Computed values

Calculations on La2TiGaO6 (P4/mmm) (at 15 GPa) with DFT (PBEsol) (remark: doubtful) yield a density of states at the Fermi level of 0.357 states/eV per atom and a spin polarisation in the vicinity of the Fermi level of 44.66 %. When unstrained Fe2O3 (R-3c) is measured, the volume is 10.06 Å³/atom (diffraction). Calculations on α-Fe2O3 (R-3c) (+3% biaxial strain in the (0001) plane) with rigid-ion Morse (force field) yield an average volume per atom of 10 Å³/atom. With MACE-MPA-0 (machine-learned potential), we obtain for tetragonal SnSrNb2O6 (P4/mmm, No. 123) a K_0 of 184 GPa. With DFT (PBEsol), we obtain for InGaN2 (P3m1) an average volume per atom of 13 Å³/atom. With TPSS, we obtain for SnSiS4 (P2) (remark: doubtful) a harmonic average of the effective mass of holes over crystal directions of 1.470 mₑ. Calculations on cubic ScNiBi (F-43m, No. 216) (fixed ScNiSb cell) with WC yield a K_0 of 136 GPa. Calculations on Hf2CoNi3Si4 (C222) (-0.75% biaxial strain in the (001) plane) with DFT (PBE) yield a distance from nickel to the furthest atom in its first coordination sphere of 2.261 angstrom and a strain perpendicular to the (001) plane of 0.671 %. Calculations on trigonal SiSe2 (P3_221, No. 154) with DFT-LDA yield a K_0 of 32 GPa.